Calculations on C6H2B2Cl2Se4 in P-1 with HSE06+D3(BJ) yield a theoretical band gap of 3.89 eV. With N12, we obtain for TiSe2 in P63mc (under biaxial strain of +1.6% in the (0001) plane) a theoretical band gap of 0.00 eV. When unstrained TiSe2 (1T, normal state (1x1x1), P-3m1) is measured, the band gap is 0.08 eV (300 K, ARPES).